First-principles data

SnGe5Pb2 in No. 35 by PBEsol → electronic density of states near the Fermi level (within about 0.2 eV) 0.148 states/eV per atom, Hill-averaged shear modulus GH 23.19 GPa, Young's modulus (Voigt–Reuss–Hill average) 59.96 GPa, Poisson's ratio from the Hill-averaged bulk and shear moduli 0.293, polycrystalline P-wave velocity 3.484 km/s, polycrystalline shear wave velocity 1.886 km/s
Mg2CdZnSe3S in No. 8 by PET-OMAD-S (machine-learned potential) → volume 25 Å^3/atom
LaZnAl in No. 74 by r²SCAN → intrinsic resistivity at 300 K 32 μΩ-cm
LaRu2B2 in Fddd by HISS → calculated bandgap 0.0 eV
Mg2Hg4Se5Te in No. 156 by r2SCAN+SOC → E_form -0.6 eV per atom
Al4Se3S3 in No. 8, uniaxial ε_[001] = +1%, ε⊥ = 0 by revPBE0 → calculated Eg^dir 3.284 eV
dihafnium sulfide (Hf2S) in No. 194, biaxial ε∥ = -1.2%, (10-10) plane by r²SCAN → lattice parameter c 11.60 Å, volumetric mass density 11.26 g/cm3, ⟨dNN⟩ 2.608 Å, shortest Hf nearest-neighbour distance 2.608 Å, maximum distance from Hf to its first-shell neighbors 2.617 Å, relative change in the (10-10) interplanar spacing 1.074 %; vs experimental value: unstrained Hf2S (P63/mmc): a = 3.377, c = 11.851 Å (powder, X-ray diffraction), density 11 g/cm³ (x-ray)
Ta3NbHf2C6 in No. 156, keeping the Ta3NbTi2C6 lattice by r²SCAN → electronic density of states near the Fermi level (within about 0.4 eV) 0.264 states/eV per atom
SnPbSi6 in No. 111 by r²SCAN → elastic constant C44 58.60 GPa, Poisson's ratio from the Hill-averaged bulk and shear moduli 0.232, polycrystalline P-wave velocity 5.676 km/s, polycrystalline shear wave velocity 3.353 km/s, Debye temperature from elastic constants 384.4 K
Pb2Cd2SSe3 in No. 160 by r²SCAN → harmonic average of the effective mass of holes over crystal directions 0.444 m₀
AgLaTe2 in No. 166 by PBEsol → harmonic average of the effective mass of holes over crystal directions 0.449 m₀, Hill-averaged shear modulus GH 12.74 GPa, Young's modulus (Voigt–Reuss–Hill average) 35.34 GPa, elastic constant C11 81.28 GPa, elastic constant C12 46.06 GPa
3C-barium ruthenium trioxide by r²SCAN (remark: doubtful) → volume 13 Å^3/atom; vs experimental value: BaRuO3 (R-3m): volume 13.78 Å³/atom (diffraction)
Mg3ZnS3Te in No. 160 by r²SCAN → wavenumber of the lowest-lying optical phonon at the Brillouin zone centre (negative if imaginary) 81.98 1/cm
Ti6AlSb2 in No. 189 by PBEsol → K0 120 GPa
ScTlSnBr6 in No. 149, uniaxial ε_[1-100] = +1.5%, ε⊥ = 0 by r²SCAN (remark: without LO-TO splitting) → ω_max(Γ) 224 1/cm
FrOsF6 in R-3m, -1% biaxial strain in the (10-10) plane by r²SCAN → total magnetic moment per atom 0.4 μ_B/atom
Ag3Al in Pm-3m by optB88-vdW → electronic density of states near the Fermi level (within about 0.2 eV) 0.309 states/eV per atom, average vF 11.43 10⁵ m/s
NiSn4 in No. 139, biaxial ε∥ = -2.4%, (001) plane by MN15-L → electronic density of states near the Fermi level (within about 0.2 eV) 0.430 states/eV per atom
WMo3N4 in Pmm2 by LDA (remark: doubtful: it includes the strain energy of another functional's geometry) → E_form -0.9 eV per atom
Rb2InBiBr5Cl in No. 1 by GW (G₀W₀@PBE) → calculated bandgap 3.1 eV
stannite Cu2ZnSiTe4 in No. 121, -1.5% [110] uniaxial strain by r²SCAN → total energy per atom referenced to zero strain 1.421 meV/atom, uniaxial stress (tension positive) -1.149 GPa
LaRhAl4Si2 in No. 123 by r²SCAN → volume 18 Å^3/atom
yttrium oxide iodide (YOI) in No. 59 by r2SCAN+rVV10 → calculated Eg^dir 3.980 eV
HfTaWMo in No. 47, keeping the TiTaWMo lattice by PBEsol → wavenumber of the lowest-lying optical phonon at the Brillouin zone centre (negative if imaginary) 131.4 1/cm, electron-phonon mass enhancement parameter λ 0.694, electronic MFP λe (T = 300 K) 5.770 nm
BaCaAs2 in No. 187 by r²SCAN (remark: without LO-TO splitting) → ω_max(Γ) 228 1/cm
Sr2PtNi3 in No. 166 by PBEsol → elastic constant C33 168.4 GPa, elastic constant C44 41.84 GPa, Poisson's ratio from the Hill-averaged bulk and shear moduli 0.319, polycrystalline P-wave velocity 4.190 km/s, polycrystalline shear wave velocity 2.161 km/s, Debye temperature from elastic constants 280.4 K
Na2BaSnCl6 in No. 146 by PET-OMAD-S (machine-learned potential) (remark: without LO-TO splitting) → ω_max(Γ) 209 1/cm
Sc2PSb in P4/mmm by PBEsol → volumetric mass density 4.712 g/cm3, ⟨dNN⟩ 2.775 Å, lattice parameter a 3.924 Å, lattice parameter c 5.552 Å, average distance from the Sc site to its 6 nearest neighbors 2.775 Å
magnesium dicarbide (MgC2) in No. 136, (001) biaxial strain, ε∥ = +1%, ε⊥ = 0 by r²SCAN → wavenumber of the lowest-lying optical phonon at the Brillouin zone centre (negative if imaginary) -106.4 1/cm, average high-frequency dielectric constant 3.870, mean long-wavelength refractive index 1.967, optical anisotropy Δn (ne − no) -0.154
InGaTe2 in No. 156, biaxial ε∥ = +1.2%, (0001) plane by rVV10 → total energy per atom referenced to zero strain 1.901 meV/atom, half-trace of the in-plane stress tensor (compression negative) 0.727 GPa
Ti4NiAg in No. 123 by r²SCAN → wavenumber of the lowest-lying optical phonon at the Brillouin zone centre (negative if imaginary) 95.71 1/cm
In5AlN4As2 in No. 156 by PBEsol (remark: without LO-TO splitting) → ω_max(Γ) 531 1/cm